At the DFT-HSE06 level, monoclinic Ra3BiO3Br3 [#11] shows a computed least direct gap of 4.72 eV and a computed band gap with spin-orbit coupling of 4.65 eV. According to DFT-r2SCAN, CsCoP [P4/nmm] (remark: the magnetic order is undecided) has a largest atomic moment of 0.44 μB, a magnetisation of 0.05 T, a size of the spin polarisation at Fermi level of 29 % and a lead of parallel spins over the best other order of 0.0 meV per magnetic atom. According to DFT-r2SCAN, antiperovskite Sr3BiN has a volume of 28 Å³/atom. At the DFT-r2SCAN level, hexagonal intermetallic CaHgBi [#186] shows a net moment of 0.0 μB/atom. According to DFT-r2SCAN, FeB2 [Pnma] (no spin) has a volume of 7 Å³/atom. When FeB2 (P6/mmm) is measured, the volume is 8.12 Å³/atom (diffraction). At the r²SCAN+U level, tetragonal MnTiO2F2 [#109] shows a net moment of 0.0 μB/atom. According to DFT-r2SCAN, SbAsO3 [P21/c] has an energy of formation of -1.3 eV/atom. According to DFT-r2SCAN, monoclinic tantalum molybdenum oxide Ta2MoO8 [#8] has an energy of formation of -2.7 eV/atom. At the DFT-r2SCAN level, antiperovskite Ca3PbN shows a net moment of 0.1 μB/atom. According to r²SCAN+rVV10, tetragonal lanthanum palladium iodide La6PdI10 [#139] has an energy of formation of -1.5 eV/atom. At the r²SCAN with independent particles and HSE06's gap, at long wavelengths level, monoclinic KLiP2O6 [#5] (gap: HSE06, wavelength: 589, thickness: 500) shows a long-wave refractive index by independent particles of 1.53 and a long-wave birefringence by independent particles of 0.025. At the r²SCAN+rVV10 level, monoclinic manganese chloride Mn3Cl8 [#12] (remark: the magnetic order is undecided) shows a largest atomic moment of 4.36 μB, a magnetisation of 0.14 T, a size of the spin polarisation at Fermi level of 17 % and a lead of parallel spins over the best other order of -10.3 meV per magnetic atom.